Computed values

[r2SCAN meta-GGA] ScNbRuIn [P4mm], +1.6% uniaxial strain along [100]: lattice constant c = 7.804 Å, density = 7.802 g/cm³, mean distance to the nearest neighbour = 2.809 Å, shortest distance from Nb to its first shell of neighbours = 2.690 Å, longest distance from Nb to its first shell of neighbours = 2.690 Å, mean transverse strain = -0.463 %
[DFT (PBEsol)] RbPrS2 [R-3m], +0.75% (0001) biaxial strain (remark: doubtful: the cell may not be fully relaxed): lattice constant c = 22.59 Å, density = 4.235 g/cm³, mean distance to the nearest neighbour = 2.952 Å, shortest distance from Pr to its first shell of neighbours = 2.827 Å, longest distance from Pr to its first shell of neighbours = 2.827 Å, strain normal to the (0001) plane = -0.357 %; vs experimental value: unstrained RbPrS2 (α-NaFeO2 type, R-3m): a = 4.222, c = 22.87 Å (X-ray diffraction)
[r2SCAN meta-GGA] YbPd2Pt [P4/mmm], +0.8% (001) biaxial strain (remark: doubtful): lattice constant c = 3.979 Å, mean distance to the nearest neighbour = 2.869 Å, shortest distance from Yb to its first shell of neighbours = 2.869 Å
[r2SCAN meta-GGA] MoPd7 [I4/mmm], -1.5% biaxial strain in the (100) plane: lattice constant c = 15.28 Å, density = 11.87 g/cm³, mean distance to the nearest neighbour = 2.689 Å, shortest distance from Pd to its first shell of neighbours = 2.668 Å, longest distance from Pd to its first shell of neighbours = 2.818 Å, strain normal to the (100) plane = 1.799 %
[HSE06 hybrid DFT] Cs3ReO4 [I-42m] (remark: doubtful: two programs disagree under PBEsol): lattice constant c = 8.607 Å
[r2SCAN meta-GGA] MAX-phase Mo2GaC, under uniaxial strain of -0.75% in the [11-20] direction: lattice constant c = 13.14 Å, density = 8.587 g/cm³, mean distance to the nearest neighbour = 2.272 Å, shortest distance from Ga to its first shell of neighbours = 2.748 Å, longest distance from Ga to its first shell of neighbours = 3.055 Å, mean transverse strain = 0.203 %; vs experimental value: unstrained Mo2GaC (P63/mmc): a = 3.01, c = 13.18 Å (powder), density = 8.79 g/cm³ (theoretical density from lattice parameters)
[r2SCAN+D3(BJ)] oxygen [P42/mnm] (remark: doubtful): lattice constant c = 3.450 Å
[r2SCAN+rVV10] niobium(IV) fluoride [I4/mmm] (remark: doubtful: two programs disagree under rVV10): lattice constant c = 7.796 Å; vs experimental value: a = 4.082, c = 8.161 Å (tetragonal)
[r2SCAN meta-GGA] MgTaAu6 [P4/mmm], +2.4% (100) biaxial strain: lattice constant c = 8.586 Å, density = 16.26 g/cm³, mean distance to the nearest neighbour = 2.874 Å, shortest distance from Au to its first shell of neighbours = 2.874 Å, longest distance from Au to its first shell of neighbours = 3.038 Å, strain normal to the (100) plane = -3.837 %
[r2SCAN meta-GGA] nickeline (NiAs) [P63/mmc], -1.5% biaxial strain in the (10-10) plane: lattice constant c = 4.933 Å, density = 7.992 g/cm³, mean distance to the nearest neighbour = 2.418 Å, shortest distance from As to its first shell of neighbours = 2.418 Å, longest distance from As to its first shell of neighbours = 2.424 Å, strain normal to the (10-10) plane = 1.699 %; vs experimental value: unstrained NiAs (NiAs type (B8), P63/mmc): a = 3.62, c = 5.05 Å; unstrained NiAs (nickeline, P63/mmc): density = 7.8 g/cm³ (printed as specific gravity)
[DFT (PBEsol)] beta-uranium disilicide [P6/mmm], +3% (10-10) biaxial strain: lattice constant c = 3.869 Å, density = 9.095 g/cm³, mean distance to the nearest neighbour = 2.510 Å, shortest distance from U to its first shell of neighbours = 2.949 Å, longest distance from U to its first shell of neighbours = 3.048 Å, strain normal to the (10-10) plane = -2.658 %; vs experimental value: unstrained USi2 (P6/mmm): a = 4.028, c = 3.852 Å (X-ray diffraction); unstrained USi2 (β, hexagonal, P6/mmm): density = 9.25 g/cm³ (X-ray density)
[r2SCAN meta-GGA] Ba4Li8SnBiAs6 [I-42m] (remark: doubtful: two programs disagree under PBEsol): lattice constant c = 22.77 Å
[DFT (PBEsol)] FeCo8 [I4/mmm], under uniaxial strain of -0.8% in the [100] direction: lattice constant c = 3.484 Å, density = 9.309 g/cm³, mean distance to the nearest neighbour = 2.422 Å, shortest distance from Co to its first shell of neighbours = 2.407 Å, longest distance from Co to its first shell of neighbours = 2.496 Å, mean transverse strain = 0.235 %
[r2SCAN meta-GGA] La2IrO5 [I4/m], +0.8% biaxial strain in the (100) plane: lattice constant c = 5.745 Å, density = 7.647 g/cm³, mean distance to the nearest neighbour = 2.106 Å, shortest distance from Ir to its first shell of neighbours = 1.929 Å, longest distance from Ir to its first shell of neighbours = 1.936 Å, strain normal to the (100) plane = -0.601 %
[rev-vdW-DF2] I [I4/mmm] (remark: doubtful): lattice constant c = 7.302 Å
[r2SCAN meta-GGA] Lu3PdNi2 [P4/mmm], -2% (100) biaxial strain: lattice constant c = 9.857 Å, density = 11.54 g/cm³, mean distance to the nearest neighbour = 2.841 Å, shortest distance from Lu to its first shell of neighbours = 2.824 Å, longest distance from Lu to its first shell of neighbours = 3.472 Å, strain normal to the (100) plane = 1.957 %
[HSE06 hybrid DFT] scheelite-type yttrium vanadate, -1.2% (100) biaxial strain: lattice constant c = 11.07 Å, density = 4.861 g/cm³, mean distance to the nearest neighbour = 1.816 Å, shortest distance from Y to its first shell of neighbours = 2.347 Å, longest distance from Y to its first shell of neighbours = 2.368 Å, strain normal to the (100) plane = 1.141 %; vs experimental value: unstrained YVO4 (I41/a): a = 5.04, c = 11.24 Å (powder, X-ray diffraction); unstrained YVO4 (I41/amd): density = 4.22 g/cm³ (298 K)
[HSE06 hybrid DFT] Sr2CN2Cl2 [P-3m1] (remark: doubtful: two programs disagree under PBEsol): lattice constant c = 11.32 Å
[r2SCAN meta-GGA] Hf5Sb4 [I4/m] (remark: doubtful): lattice constant c = 3.803 Å
[r2SCAN meta-GGA] HfMn2Ni9 [P4/mmm], +1.5% uniaxial strain along [100]: lattice constant c = 10.70 Å, density = 9.622 g/cm³, mean distance to the nearest neighbour = 2.504 Å, shortest distance from Hf to its first shell of neighbours = 2.567 Å, longest distance from Hf to its first shell of neighbours = 2.629 Å, mean transverse strain = -0.521 %
[r2SCAN+D3(BJ)] carbon bisulfide [Cmce], pressure: 0.5 GPa (remark: doubtful): lattice constant c = 9.115 Å; vs experimental value: CS2 (Cmce): a = 6.344, b = 5.524, c = 8.997 Å (single crystal, 143 K, single-crystal X-ray diffraction, on the paper's own axes)
[HSE06 hybrid DFT] CsRbPtH4 [I-4m2], under uniaxial strain of +2% in the [100] direction: lattice constant c = 8.411 Å, density = 4.242 g/cm³, mean distance to the nearest neighbour = 2.059 Å, shortest distance from Cs to its first shell of neighbours = 3.090 Å, longest distance from Cs to its first shell of neighbours = 3.103 Å, mean transverse strain = -0.639 %
[r2SCAN meta-GGA] Ba2CuAgSb2 [P-6m2], under uniaxial strain of +2% in the [11-20] direction: lattice constant c = 9.382 Å, density = 6.167 g/cm³, mean distance to the nearest neighbour = 3.014 Å, shortest distance from Ag to its first shell of neighbours = 2.746 Å, longest distance from Ag to its first shell of neighbours = 2.768 Å, mean transverse strain = -0.514 %
[r2SCAN meta-GGA] Ruddlesden–Popper Sr3V2O7, under uniaxial strain of +2.4% in the [100] direction: lattice constant c = 20.02 Å, density = 5.242 g/cm³, mean distance to the nearest neighbour = 2.088 Å, shortest distance from Sr to its first shell of neighbours = 2.492 Å, longest distance from Sr to its first shell of neighbours = 2.753 Å, mean transverse strain = -0.628 %; vs experimental value: unstrained Sr3V2O7 (tetragonal, I4/mmm): a = 3.839, c = 20.25 Å (polycrystal, powder X-ray diffraction)
[HSE06 hybrid DFT] β-beryllium monoxide, under uniaxial strain of -1% in the [100] direction: lattice constant c = 2.684 Å, density = 2.944 g/cm³, mean distance to the nearest neighbour = 1.611 Å, shortest distance from O to its first shell of neighbours = 1.611 Å, longest distance from O to its first shell of neighbours = 1.667 Å, mean transverse strain = 0.248 %; vs experimental value: unstrained BeO (tetragonal, rutile-like, P42/mnm): c = 2.74 Å (high-temperature phase, above 2050-2150 C); unstrained BeO (β, tetragonal, P42/mnm): density = 2.69 g/cm³ (theoretical density, high-temperature phase)
[r2SCAN meta-GGA] ZrIr2Co [P4/mmm], -2.4% (100) biaxial strain: lattice constant c = 3.755 Å, density = 15.60 g/cm³, mean distance to the nearest neighbour = 2.672 Å, shortest distance from Zr to its first shell of neighbours = 2.672 Å, longest distance from Zr to its first shell of neighbours = 2.754 Å, strain normal to the (100) plane = 2.277 %
[r2SCAN meta-GGA] Ti2Ta5 [I4/mmm], -3.6% (100) biaxial strain: lattice constant c = 21.95 Å, density = 13.54 g/cm³, mean distance to the nearest neighbour = 2.832 Å, shortest distance from Ti to its first shell of neighbours = 2.805 Å, longest distance from Ti to its first shell of neighbours = 3.501 Å, strain normal to the (100) plane = 5.639 %
[HSE06+D3] sulfur(IV) oxide [Aea2], under uniaxial strain of +0.8% in the [100] direction (remark: doubtful: two programs disagree under rev-vdW-DF2): lattice constant c = 6.264 Å; vs experimental value: SO2 (Aea2): a = 6.07, b = 5.94, c = 6.14 Å (143 K, diffraction, on the paper's own axes)
[r2SCAN+D3(BJ)] Pt4S5Te3 [Pm] (remark: doubtful): lattice constant c = 10.36 Å
[r2SCAN meta-GGA] CrRh5 [P4/mmm], +2.4% uniaxial strain along [100]: lattice constant c = 11.16 Å, density = 11.58 g/cm³, mean distance to the nearest neighbour = 2.616 Å, shortest distance from Cr to its first shell of neighbours = 2.567 Å, longest distance from Cr to its first shell of neighbours = 2.733 Å, mean transverse strain = -0.577 %
[r2SCAN meta-GGA] W5Al2C3 [R-3m], -4.5% (11-20) biaxial strain: lattice constant c = 46.24 Å, density = 13.65 g/cm³, mean distance to the nearest neighbour = 2.185 Å, shortest distance from C to its first shell of neighbours = 2.044 Å, longest distance from C to its first shell of neighbours = 2.193 Å, strain normal to the (11-20) plane = 5.343 %
[r2SCAN+rVV10] Pb2HgO2Cl2 [C2/m], -1.2% (010) biaxial strain (remark: doubtful: two programs disagree under rev-vdW-DF2): lattice constant c = 7.734 Å, shortest distance from Hg to its first shell of neighbours = 2.049 Å, longest distance from Hg to its first shell of neighbours = 2.049 Å